With PBE, we obtain for neutral V_Mn in rhombohedral MnO (R-3m) (28-atom host supercell) a calculated widest gap in the density of states around EF of 0.714 eV and a calculated occupied-unoccupied gap of 0.000 eV. Experiment gives undoped MnO (Fm-3m) a band gap of 3.6 eV. With r2SCAN, we obtain for Br_Se in trigonal ZnCdSSe (P3m1) (1-in-9 replacement) a calculated widest gap in the density of states around EF of 1.158 eV and a calculated occupied-unoccupied gap of 0.000 eV. In experiments on Cd0.5Zn0.5S0.5Se0.5 (wurtzite, P63mc), the band gap is 2.43 eV (film, 300 K, optical transmission).